Calculated properties

ordered Hf₀.₅Ti₀.₅SiO₄ (I4̄m2), +2.4% (001) biaxial strain / DFT-PBE / reciprocal of the direction-averaged inverse hole effective mass: 2.205 m_0 / mean in-plane stress (negative in compression): 7.261 GPa
tantalum cobalt germanide Ta₄Co₇Ge₆ (Im3̄m) / DFT-PBE / average volume per atom: 14 A^3/atom
intermetallic AuCuSn₂ (R3̄), -1% (0001) biaxial strain / PW91 / calculated energy gap: 0.0 eV
intermetallic Mg₂EuCu₉ (P6₃/mmc) / r2SCAN+D3(BJ) (remark: doubtful) / DOS near EF (about ±0.4 eV): 0.609 states/eV per atom / spin polarization near the Fermi level: 41.29 %
intermetallic LaMn₄Al₈ (I4/mmm), -0.75% (001) biaxial strain / DFT-PBEsol / lattice constant a: 8.773 Å / cell length c: 5.149 Å / crystal density: 4.814 g/cc / average nearest-neighbor distance ⟨dNN⟩: 2.620 Å / smallest first-neighbour distance of lanthanum: 2.993 Å / first-shell La bond distance (max.): 3.358 Å; vs measured: unstrained LaMn4Al8 (ThMn12 type, I4/mmm): a = 9.02, c = 5.16 Å
WPF (P6̄m2) / PBE+D3(BJ) / average volume per atom: 15 A^3/atom
manganese silver tin antimonide Mn₁₇Ag₃Sn₃Sb₃ (P31m) / DFT-PBE / max. atomic spin moment ms: 3.270 μB
Sc2CuSiN4 (P-6m2) / DFT-PBE (remark: doubtful: it includes the strain energy of another functional's geometry) / formation energy: -0.7 eV atom⁻¹
beta-tin Si / DFT-PBEsol / average volume per atom: 15 A^3/atom; vs measured: Si (Fd-3m): volume 20.02 Å³/atom (300 K, diffraction)
intermetallic Nb₂Pt₃Co₃ (P4̄m2) / DFT (r2SCAN) / net magnetization: 0.2 μ_B/atom
intermetallic LaRh₅ (P6/mmm) / DFT-PBEsol / DOS near EF (about ±0.2 eV): 1.224 states/eV per atom
A15 Ta3Au (Pm-3n), +3% biaxial strain in the (110) plane / SevenNet-0 (machine-learned potential) / average volume per atom: 18 A^3/atom; vs measured: unstrained Ta3Au (Pm-3n): volume 17.78 Å³/atom (diffraction)